Computed values

Crystal	Space group	System	Method	Result	measured
Ni2AgAl	Fm-3m	-	PET-OMat-S (machine-learned potential)	lowest optical phonon frequency at Γ (imaginary shown as negative) 162.8 cm⁻¹	-
AgCuSc2S4	I-4	-	MACE-MPA-0 (machine-learned potential)	lowest optical phonon frequency at Γ (imaginary shown as negative) 33.22 cm⁻¹	-
Ga6P4SbAs	Pm, monoclinic	-	GFN1-xTB (tight binding)	polycrystalline shear modulus in the Voigt-Reuss-Hill approximation 33.89 GPa; E_Hill 86.55 GPa	-
WMoSTe3	P3m1, trigonal	-	GGA-PBE	calculated bandgap energy 0.46 eV	-
CoNiGeSi	Pm, monoclinic	-	GGA-PBE	volume per atom 12.8 Å3/atom	-
LiNbO3-type ZnGeO3	R3c	+1% biaxial strain in the (10-10) plane	PET-OMat-S+D3(BJ) (machine-learned potential)	volume per atom 9.9 Å3/atom	-
MgMn6Sn6	P6/mmm	-	optB88-vdW	largest single-site spin moment (m_max) 2.242 μ_B	ordered moment 2.32 μB (powder, for Mn, 2 K, neutron diffraction)
cubic silicon nitride	-	-	LDA	calculated bandgap energy 3.32 eV	band gap 4.85 eV (powder, soft X-ray emission and absorption)